Simulation summary

As measured, HoAuIn (P-62m) has a volume of 22.02 Å³/atom (diffraction).
Task: estimate the r²SCAN result for HoAuIn (P-62m, no. 189).
Answer: atomic volume 22.4 A^3/atom

Task: estimate the PBEsol-1/2 result for MgGeAs2 (I-42d).
Answer: E_g^dir − E_g (PBEsol-1/2) 0.00 eV

Q: What does r²SCAN give for Bi3Pt3O11 (Pn-3, no. 201)?
A: The atomic volume is 12.2 A^3/atom.

Task: estimate the HSE06 result for SrPo (Fm-3m).
Answer: calculated bandgap energy 2.21 eV